At the r2SCAN+U level, lanthanum vanadium oxide (LaVO3) [P21/c] shows a mean linear thermal expansivity at 100 K of 4.8 ppm/°C, a mean linear thermal expansivity at 200 K of 7.8 ppm/°C, a mean linear thermal expansivity at 300 K of 9.3 ppm/°C, a mean linear thermal expansivity at 400 K of 10.1 ppm/°C and a mean linear thermal expansivity at 500 K of 10.5 ppm/°C.

According to r²SCAN, beta-AlF3 has a mean linear thermal expansivity at 1000 K of 14.6 ppm/°C.

At the r²SCAN level, barium gallium oxide (BaGa4O7) [Pmn21] shows a mean linear thermal expansivity at 1000 K of 8.7 ppm/°C.

According to r²SCAN, barium tantalum oxide (Ba4Ta2O9) [P63/m] has a mean linear thermal expansivity at 200 K of 4.7 ppm/°C, a mean linear thermal expansivity at 300 K of 5.6 ppm/°C, a mean linear thermal expansivity at 400 K of 6.0 ppm/°C, a mean linear thermal expansivity at 500 K of 6.3 ppm/°C, a mean linear thermal expansivity at 700 K of 6.5 ppm/°C and a mean linear thermal expansivity at 1000 K of 6.7 ppm/°C.

According to r²SCAN, barium titanium oxide (BaTi4O9) [Pmmn] has a mean linear thermal expansivity at 1000 K of 9.9 ppm/°C.

At the r2SCAN+rVV10 level, platinum telluride (Pt2Te3) [R-3m] shows a mean linear thermal expansivity at 100 K of 8.5 ppm/°C, a mean linear thermal expansivity at 200 K of 9.9 ppm/°C, a mean linear thermal expansivity at 300 K of 10.3 ppm/°C, a mean linear thermal expansivity at 400 K of 10.4 ppm/°C, a mean linear thermal expansivity at 500 K of 10.6 ppm/°C and a mean linear thermal expansivity at 700 K of 10.7 ppm/°C.

According to r2SCAN+rVV10, barium silver arsenide (BaAgAs) [P63/mmc] has a mean linear thermal expansivity at 100 K of 12.0 ppm/°C, a mean linear thermal expansivity at 200 K of 14.0 ppm/°C, a mean linear thermal expansivity at 300 K of 14.4 ppm/°C, a mean linear thermal expansivity at 400 K of 14.6 ppm/°C, a mean linear thermal expansivity at 500 K of 14.6 ppm/°C and a mean linear thermal expansivity at 700 K of 14.7 ppm/°C.

According to r²SCAN, Ba2H3Br [P-3m1] has a mean linear thermal expansivity at 100 K of 17.1 ppm/°C, a mean linear thermal expansivity at 200 K of 21.0 ppm/°C, a mean linear thermal expansivity at 300 K of 24.0 ppm/°C, a mean linear thermal expansivity at 400 K of 26.0 ppm/°C and a mean linear thermal expansivity at 500 K of 27.0 ppm/°C.

At the r²SCAN level, vanadium boride (V3B4) [Immm] shows a mean linear thermal expansivity at 100 K of 1.2 ppm/°C, a mean linear thermal expansivity at 200 K of 3.7 ppm/°C, a mean linear thermal expansivity at 300 K of 5.4 ppm/°C, a mean linear thermal expansivity at 400 K of 6.4 ppm/°C, a mean linear thermal expansivity at 500 K of 7.0 ppm/°C and a mean linear thermal expansivity at 700 K of 7.6 ppm/°C.

According to r²SCAN, ordered Sn0.25Ge0.75 [P-4m2] has a mean linear thermal expansivity at 1000 K of 7.6 ppm/°C and a mean linear thermal expansivity at 1300 K of 7.7 ppm/°C.

At the r²SCAN level, CuAu-I Ga0.5Al0.5As shows a mean linear thermal expansivity at 100 K of 1.8 ppm/°C, a mean linear thermal expansivity at 200 K of 4.5 ppm/°C, a mean linear thermal expansivity at 300 K of 5.4 ppm/°C, a mean linear thermal expansivity at 400 K of 5.8 ppm/°C, a mean linear thermal expansivity at 500 K of 6.0 ppm/°C and a mean linear thermal expansivity at 700 K of 6.2 ppm/°C.

At the r²SCAN level, L12 ScAl3 [Pm-3m] shows a mean linear thermal expansivity at 100 K of 5.5 ppm/°C, a mean linear thermal expansivity at 200 K of 10.6 ppm/°C, a mean linear thermal expansivity at 300 K of 12.3 ppm/°C, a mean linear thermal expansivity at 400 K of 13.0 ppm/°C, a mean linear thermal expansivity at 500 K of 13.3 ppm/°C and a mean linear thermal expansivity at 700 K of 13.7 ppm/°C. Experimentally, it has a linear thermal expansion coefficient of 16 10⁻⁶/K (polycrystal, 298 to 1173 K, push-rod dilatometry).

At the r²SCAN level, Ti2InN [P63/mmc] shows a mean linear thermal expansivity at 1000 K of 11.1 ppm/°C and a mean linear thermal expansivity at 1300 K of 11.4 ppm/°C.

At the r²SCAN level, aluminum nitride (AlN) shows a mean linear thermal expansivity at 100 K of 0.2 ppm/°C, a mean linear thermal expansivity at 200 K of 1.6 ppm/°C, a mean linear thermal expansivity at 300 K of 3.1 ppm/°C, a mean linear thermal expansivity at 400 K of 4.1 ppm/°C, a mean linear thermal expansivity at 500 K of 4.7 ppm/°C and a mean linear thermal expansivity at 700 K of 5.3 ppm/°C. When it is measured, the linear thermal expansion coefficient is 4.3 10⁻⁶/K (ceramic, 298 to 673 K, 99.8% pure).

According to r²SCAN, GdAlO3 perovskite [Pnma] has a mean linear thermal expansivity at 100 K of 2.1 ppm/°C, a mean linear thermal expansivity at 200 K of 4.9 ppm/°C, a mean linear thermal expansivity at 300 K of 6.6 ppm/°C, a mean linear thermal expansivity at 400 K of 7.6 ppm/°C, a mean linear thermal expansivity at 500 K of 8.1 ppm/°C and a mean linear thermal expansivity at 700 K of 8.6 ppm/°C.

According to r²SCAN, barium niobium oxide (BaNb7O9) [P4/mmm] has a mean linear thermal expansivity at 100 K of 2.8 ppm/°C, a mean linear thermal expansivity at 200 K of 5.0 ppm/°C, a mean linear thermal expansivity at 300 K of 6.2 ppm/°C, a mean linear thermal expansivity at 400 K of 6.8 ppm/°C, a mean linear thermal expansivity at 500 K of 7.1 ppm/°C and a mean linear thermal expansivity at 700 K of 7.4 ppm/°C.